1. xenon [P6_3/mmc], under 6 GPa pressure: r2SCAN+D3(BJ) atomic volume 39.1 A^3/atom
2. Sc5IrIn4 [P4/mmm], -1% biaxial strain in the (001) plane: DFT (r2SCAN) cell length a 3.180 angstrom, unit cell dimension c 20.93 angstrom, density ρ 6.876 g/cm3, average nearest-neighbor distance 3.022 angstrom, shortest In–neighbor distance in the first coordination shell 3.115 angstrom, longest In bond length in the first coordination shell 3.208 angstrom
3. Hf3MgN4 [I4/mmm]: N12 atomic volume 10.9 A^3/atom
4. C2InSiZr4 [P-6m2]: HSE03 N(E) within ~0.2 eV of EF 0.334 states/eV per atom
5. tellurium tetrachloride [I4_1/amd]: r2SCAN+D3(BJ) theoretical Eg 3.27 eV
6. BaLaPt4 [F-43m]: MACE-MPA-0 (machine-learned potential) shear modulus (VRH average) 35.65 GPa, polycrystalline Young's modulus (Hill) 96.88 GPa, stiffness matrix element C11 150.8 GPa, stiffness matrix element C12 96.11 GPa, stiffness matrix element C44 42.57 GPa, isotropic Poisson ratio (VRH) 0.359
7. InSnTe2 [P4/mmm]: mBEEF E_form -0.26 eV atom⁻¹
8. Al2N8Sc3Y3 [R3m]: PET-OMAD-S (machine-learned potential) (remark: without LO-TO splitting) top zone-centre optical mode 661 cm⁻¹
9. Mg2OSc6 [Fm-3m], -3.6% equibiaxial strain in (001): DFT (r2SCAN) density ρ 3.074 g/cm3, average nearest-neighbor distance 2.406 angstrom, shortest Mg–neighbor distance in the first coordination shell 3.102 angstrom, longest Mg bond length in the first coordination shell 3.213 angstrom, strain component in the direction normal to (001) 3.288 %
10. D03 trimanganese silicide, +1% equibiaxial strain in (001): PBEsol+DMFT largest persistent d-electron local moment in the paramagnet 2.247 Bohr magnetons, max. d-shell μ_inst 2.715 Bohr magnetons
11. L12 TiAl3 [Pm-3m], -2% uniaxial strain along [110]: DFT-LDA N(E) within ~0.2 eV of EF 0.574 states/eV per atom, Fermi-surface average of vF 5.223 10⁵ m/s, elastic strain energy 4.365 meV/atom, uniaxial normal stress (compression negative) -4.532 GPa
12. KNp2Te6 [Immm], +3% equibiaxial strain in (001): DFT (r2SCAN) N(E) within ~0.2 eV of EF 0.492 states/eV per atom, spin polarization near the Fermi level 99.85 %, largest atomic spin magnetic moment 3.608 Bohr magnetons, elastic strain energy 10.27 meV/atom, ⟨σ∥⟩ (tension positive) 1.518 GPa
13. AuMnO2 [R-3m]: DFT (r2SCAN) density ρ 9.439 g/cm3, average nearest-neighbor distance 2.039 angstrom, cell length a 3.078 angstrom, mean distance between the manganese site and the 6 closest atoms 2.032 angstrom
14. V6PdPt [Pm-3]: OFR2 E_form -0.30 eV atom⁻¹
15. C2Br6Zn [P21/c], at 2 GPa: rVV10 direction-averaged hole mass mh (harmonic mean) 0.898 mₑ
16. La2Si2O7 [C2/m]: DFT (PBEsol) atomic volume 14.5 A^3/atom; vs experiment: La2Si2O7 (P-1): volume 13.17 Å³/atom (diffraction)